Calculated properties

Calculations on Au2EuCaGe2 in Imm2 with r2SCAN yield an electron occupation of the 5d subshell per europium atom of 1.8, a barycentre of the filled part of the Eu 5d band referenced to the Fermi energy of -3.84 eV, an electron occupation of the 4f subshell per europium atom of 6.9, a barycentre of the filled part of the Eu 4f band referenced to the Fermi energy of -0.43 eV, an electron occupation of the 5d subshell per gold atom of 9.6 and a barycentre of the filled part of the Au 5d band referenced to the Fermi energy of -5.31 eV.
With r2SCAN, we obtain for Ni2CuGa2 in P4/mbm an ε1 at 633 nm of 3.1 and an imaginary part of the relative permittivity at 633 nm of 16.
Calculations on GaBa2SbAs in P21/m with r2SCAN+rVV10 yield a reflectivity (450 nm) of 36 %, a reflectivity (550 nm) of 29 %, a reflectivity (633 nm) of 29 % and a reflectivity (650 nm) of 29 %.
Calculations on In2(C2O4)3·6H2O in P21/c with r2SCAN+rVV10 yield an intralayer electron effective mass of 6.1 m0, a m*_DOS (electrons) of 5.8 m0, an effective density of states in the conduction band at 300 K of 3.5e+20 cm^-3, a splitting between the lowest and second-lowest conduction bands of 0.00 eV, a hole effective mass mp* of 15 m0 and a mh* (∥ layers) of 28 m0.
Calculations on In2RuY6 in Pmm2 with r2SCAN yield a (ρλ)_max (worst transport axis) of 72.5 ×10⁻¹⁶ Ω m² and a degree of transport spin polarisation of 1 %.
Calculations on Ta2O5 in Cm with r2SCAN yield a m*_DOS (electrons) of 4.8 m0, an effective density of states in the conduction band at 300 K of 2.6e+20 cm^-3, a splitting between the lowest and second-lowest conduction bands of 0.30 eV, a hole effective mass mp* of 3.3 m0, a DOS effective mass m*_DOS (holes) of 5.1 m0 and a Nv at 300 K of 2.8e+20 cm^-3.
Calculations on PuK2O4 in I4/mmm with r2SCAN yield a ΔEf of -2.5 eV atom⁻¹.
Calculations on NiGe(BO3)2 in R-3 with r2SCAN+U yield a saturation magnetization of 0.27 T.
With r2SCAN, we obtain for SnGa3Pt2Ca2 in Cm a volume per atom of 20 Å3/atom.
Calculations on Ga3PdNa3O8 in R-3m with HSE06 yield a theoretical Eg of 3.5 eV.
With r2SCAN, we obtain for SnZn2AuSr in I4mm a DOS(EF) (with SOC) of 0.32 per eV per atom.
Calculations on C11H11N3O in P-1 with r2SCAN+rVV10 yield a mean Bader effective charge QB of C of 0.23 e, a mean Bader effective charge QB of H of 0.16 e, a mean Bader effective charge QB of O of -1.26 e and a mean Bader effective charge QB of N of -1.00 e.
With r2SCAN, we obtain for MgRh4In3 in I4/mmm a Rh 4d partial density of states at the Fermi level per eV per Rh atom of 0.20, an In 5s partial density of states at the Fermi level per eV per In atom of 0.014 and an In 5p partial density of states at the Fermi level per eV per In atom of 0.11.
Calculations on In2Sc6O in Fm-3m with r2SCAN yield an imaginary dielectric function ε2 (interband only) at 0.5 eV of 34, an imaginary dielectric function ε2 (interband only) at 0.75 eV of 32, an imaginary dielectric function ε2 (interband only) at 1 eV of 21, an imaginary dielectric function ε2 (interband only) at 1.25 eV of 26, an imaginary dielectric function ε2 (interband only) at 1.5 eV of 23 and an imaginary dielectric function ε2 (interband only) at 2 eV of 18.
Calculations on Ba2GaSe4 in P21/c with r2SCAN+rVV10 shifted to the HSE06 gap yield a n (λ = 589 nm, E nearly ⊥ ab) of 2.41, a refractive index at 589 nm for light polarized at 4° to a of 2.48 and an index of refraction along b at a wavelength of 589 nm of 2.58.
Calculations on Pt5Pd5Mn2 in C2/m with r2SCAN yield a NN Pd–Pt separation of 2.73 angstrom, a nearest-neighbour Pt–Pt distance of 2.73 angstrom, a NN Mn–Pd separation of 2.74 angstrom and a NN Mn–Pt separation of 2.74 angstrom.
Calculations on Ga2AuSe4 in P-42m with r2SCAN+rVV10 yield a barycentre of the filled part of the Se 4p band referenced to the Fermi energy of -3.02 eV.
Calculations on C4H8O8V in Aea2 with r2SCAN+U+rVV10 shifted to the HSE06 gap yield an energy at which direct absorption first reaches 1 per micrometre of 4.47 eV, a theoretical absorption threshold measured from the band-gap energy of 0.04 eV, an energy at which direct absorption first reaches 10 per micrometre of 6.08 eV, a 589 nm absorption coefficient due to k-conserving transitions of 0.00 per μm and an ideal solar cell efficiency η (thickness L = 0.5 μm, direct absorption) of 0.0 %.
Calculations on SrRh2Cu in R3m with r2SCAN yield a ΔEf of -0.2 eV atom⁻¹.
Calculations on MoBe2RbF8 in R-3 with r2SCAN+U yield an E_hull of 5 meV/atom and a density of 3.46 g/cm³.
With HSE06, we obtain for KHS3 in P21 a theoretical Eg of 2.8 eV.
With r2SCAN, we obtain for SnNbFe2 in Fm-3m a ΔEf of 0.0 eV atom⁻¹.
With r2SCAN, we obtain for Tl5Th3 in Cmcm a second-order elastic constant C44 of 32.4 GPa, a second-order elastic constant C55 of 26.6 GPa and a second-order elastic constant C66 of 28.5 GPa.
Measurements on (VO)2(SeO3)2·5H2O (C2/c) find a volume of 10.34 Å³/atom (120 K, diffraction). Calculations on (VO)2(SeO3)2·5H2O in C2/c with r2SCAN+U+rVV10 yield a volume per atom of 10 Å3/atom.